At the r2SCAN level, CuAu-ordered GaAlN2 [P-4m2] shows a formation energy of -1.17 eV per atom. According to PBEsol, SrMg₄S₅ [C2/m] has a static dielectric constant of 17.5. At the HSE06 level, indium tantalate [Cmmm] (+4.5% (001) biaxial strain) shows a longest distance from In to its first shell of neighbours of 2.368 Å and a strain normal to the (001) plane of -2.177 %. According to PBEsol, Be₂SSe [I4̄2d] has a hole mass (harmonic mean over directions) of 0.531 m_e, a shear modulus (Hill average) of 59.58 GPa, a Young's modulus (Hill average) of 145.7 GPa, an elastic constant C11 of 144.5 GPa and an elastic constant C12 of 58.99 GPa. At the GFN1-xTB (tight binding) level, silicon carbide [P3m1] (+3% (112̄0) biaxial strain) shows an energy relative to the unstrained cell of 27.90 meV/atom and a mean in-plane stress, positive in tension of 12.68 GPa. According to PET-OMat-S (machine-learned potential), ZrTiAl₆ [P6̄m2] has a shear modulus (Hill average) of 56.54 GPa, a Young's modulus (Hill average) of 142.1 GPa, an elastic constant C11 of 185.0 GPa, an elastic constant C12 of 53.89 GPa, an elastic constant C13 of 71.03 GPa and an elastic constant C33 of 124.1 GPa. According to vdW-DF3-opt2, Cl [Fmmm] (at 2 GPa) (remark: without LO-TO splitting) has a highest zone-center phonon frequency of 463 cm⁻¹. Measurements on Cl (Cmce) at ambient pressure find a highest zone-centre phonon of 540 cm⁻¹ (15 K, Raman spectroscopy). At the MACE-MPA-0 (machine-learned potential) level, Ca₃AlO [Pm3̄m] (uniaxial strain ε = -0.5% along [110]) shows a volume of 22.9 Å³ per atom. According to GFN1-xTB (tight binding), CuPt-ordered Ga₂PAs (ε_biax = +1% in the (0001) plane, all other strains zero) has an energy relative to the unstrained cell of 2.090 meV/atom and a mean in-plane stress, positive in tension of 1.437 GPa. According to PBEsol, Si₅C₃ [I4̄2m] has a volume of 12.4 Å³ per atom. At the r2SCAN level, Al2B3N5 [R3m] (-0.75% biaxial strain in the (0001) plane) shows a volume of 7.6 Å³ per atom. At the MGGAC level, Ge₂BiSbSe₅ [Cm] (uniaxial strain ε = -0.5% along [100]) shows a calculated smallest direct gap of 0.578 eV. At the PET-OMat-S (machine-learned potential) level, Ta₄N₃ [I4/mmm] (uniaxial strain ε = +2.4% along [001]) shows a volume of 12.2 Å³ per atom. According to r2SCAN+SOC, CuPd3 [I4/mmm] has a calculated band gap of 0.00 eV. According to vdW-DF3-opt2, MgLa₃O [Pm3̄m] has a lowest optical phonon at the zone centre (negative if imaginary) of 77.04 cm⁻¹. At the mTASK level, Sn₂PtS₃Se₃ [Cm] (-1% (001) biaxial strain) shows a calculated band gap of 1.58 eV. At the PET-OMat-S (machine-learned potential) level, SnGeSi₃ [R3m] shows a bulk modulus of 65 GPa. According to HSE06, MnPd3 [R-3m] has a volume of 15.1 Å³ per atom. In the lab, MnPd3 (I4/mmm) shows a volume of 14.83 Å³/atom (diffraction). At the PBEsol level, YCo₂B₂ [Fddd] shows a resistivity at 300 K of 38.0 μΩ cm. According to vdW-DF3-opt1, Sc₂PBi [P6₃/mmc] (2 GPa) has a volume of 21.3 Å³ per atom. At the HSE06 level, Cu₂TeS [Cmc2₁] (in the unit cell of Ag₂TeS) (remark: doubtful: a control may not isolate what it is meant to, or may not be quite as described; without LO-TO splitting) shows a highest zone-center phonon frequency of 324 cm⁻¹. According to r2SCAN, CsAgBr₂ [P4/nmm] has a lattice constant a of 5.305 Å, a lattice constant c of 10.25 Å, a density of 4.613 g/cm³ and a mean distance to the nearest neighbour of 2.933 Å. At the PET-OMAD-S (machine-learned potential) level, MgCaTe2 [P4/mmm] shows a volume of 28.6 Å³ per atom. At the PBEsol level, Sc₂InTe [R3m] shows an elastic constant C33 of 108.8 GPa, an elastic constant C44 of 42.12 GPa, a Drude plasma energy (mean over directions) of 2.770 eV, a Drude plasma energy (in the basal plane) of 2.883 eV, a Drude plasma energy (along c) of 2.529 eV and a resistivity times mean free path, ρλ (mean over directions) of 20.47 10⁻¹⁶ Ω m².